Simulation summary

Calculations on rhombohedral Sr2Cd2P2Te in R-3m, #166 with HSE06 yield a calculated minimum direct band gap of 1.56 eV. With r2SCAN+U, we obtain for tetragonal CePO4 in I4_1/a, #88 a calculated minimum direct band gap of 1.85 eV. Calculations on rhombohedral ZnFe5O8 in R3m, #160 with r2SCAN+U yield a calculated minimum direct band gap of 0.46 eV. Calculations on triclinic LiCo2CrO4 in P-1, #2 with r2SCAN+U yield a calculated minimum direct band gap of 2.78 eV. Calculations on monoclinic Pb2O(TeO3) in C2/m, #12 with PBE yield a calculated minimum direct band gap of 2.54 eV. Experiment gives BiTaO4 (phase not stated) a density of 9.149 g/cm³ (from XRD lattice parameters). Experiment gives BiTaO4 (P-1) a band gap of 3.06 eV (powder, UV-vis diffuse reflectance). Calculations on BiTaO4 in P21212 with HSE06 yield a calculated minimum direct band gap of 3.17 eV, a mass density of 9.21 g/cc and an E_hull (compound itself excluded from the hull) of 156 meV per atom. Calculations on hexagonal BeP2O6 in P6_222, #180 with HSE06 yield a calculated minimum direct band gap of 8.07 eV. Calculations on hexagonal LaUOF5 in P-6m2, #187 with r2SCAN yield a calculated minimum direct band gap of 0.79 eV. Calculations on monoclinic Sr2VO(AsO4)2 in Cc, #9 with r2SCAN+U yield a calculated minimum direct band gap of 1.63 eV. Calculations on Na2CdS2 in P21/c with HSE06 yield a calculated minimum direct band gap of 2.67 eV. As measured, AlPO4 (rhombohedral) has a density of 2.56 g/cm³ (298 K). Calculations on monoclinic AlPO4 in P2_1, #4 with HSE06 yield a calculated minimum direct band gap of 7.37 eV, a mass density of 2.12 g/cc and an E_hull (compound itself excluded from the hull) of -101 meV per atom. In experiments on Li2SiF6 (hexagonal, P321), the density is 2.8 g/cm³. With HSE06, we obtain for tetragonal Li2SiF6 in P4_2/m, #84 a calculated minimum direct band gap of 10.18 eV, a mass density of 2.54 g/cc and an E_hull (compound itself excluded from the hull) of 35 meV per atom. Calculations on rhombohedral ZrVO3(PO4) in R3, #146 with r2SCAN+U yield a calculated minimum direct band gap of 3.70 eV. With PBE, we obtain for tetragonal Cs2TlVS4 in I-42m, #121 a calculated minimum direct band gap of 1.96 eV. Calculations on tetragonal Cs3PdH5 in P4/mbm, #127 with HSE06 yield a calculated minimum direct band gap of 3.38 eV. With HSE06, we obtain for trigonal Na2Cu4S3 in P-31m, #162 a calculated minimum direct band gap of 0.83 eV.